DFT results

## CaZn2N2 [#164]
LAK results
formation energy per atom: -0.50 eV/atom

## CsTmCdTe3 [#63]
DFT-LDA results
formation energy per atom: -1.06 eV/atom

## C15 ZrV2
hybrid DFT (HSE06) results
formation energy per atom: -0.07 eV/atom

## monoclinic strontium chromate(VI)
MS2 results
formation energy per atom: -2.40 eV/atom
experimental value: formation enthalpy = -1435 kJ/mol (monoclinic)

## magnesium tetraboride (MgB4) [#62]
DFT (r2SCAN) results
formation energy per atom: -0.18 eV/atom
experimental value: formation enthalpy = -25.1 kcal/mol (298 K, high-temperature equilibrium)

## pyrite-type manganese ditelluride [#205]
AM05 results
formation energy per atom: -0.11 eV/atom
experimental value: formation enthalpy = -0.4339 eV/atom

## β-PbO2 [P42/mnm]
PBE+D3 results
formation energy per atom: -0.86 eV/atom
experimental value: formation enthalpy = -277.4 kJ/mol (plattnerite, 298.15 K)

## CoB [Pnma]
PET-OMat (a learned potential that was trained on PBE), at its own relaxed structure and not DFT's results
formation energy per atom: -0.38 eV/atom

## YBCO (Ba2YCu3O7)
B3LYP results
formation energy per atom: -1.99 eV/atom
experimental value: formation enthalpy = -2660 kJ/mol (solution calorimetry)

## Re4Si7 [#8]
HSEsol results
formation energy per atom: -0.58 eV/atom

## RuIn3 [#136]
BLYP results
formation energy per atom: -0.13 eV/atom

## Sr3Cu2Sc2O5S2 [#139]
DFT (PBEsol) results
formation energy per atom: -2.49 eV/atom

## D022 VNi3 [I4/mmm]
rVV10 results
formation energy per atom: -0.25 eV/atom

## CoSn-type RhPb
r2SCAN, corrected for spin-orbit coupling results
formation energy per atom: -0.12 eV/atom
experimental value: formation enthalpy = -0.171 eV/atom (high-temperature direct synthesis calorimetry)

## indium tribromide (InBr3) [#12]
DFT-LDA results
formation energy per atom: -0.80 eV/atom
experimental value: formation enthalpy = -411.1 kJ/mol (298 K)

## DyGG garnet
DFT-LDA results
formation energy per atom: -2.91 eV/atom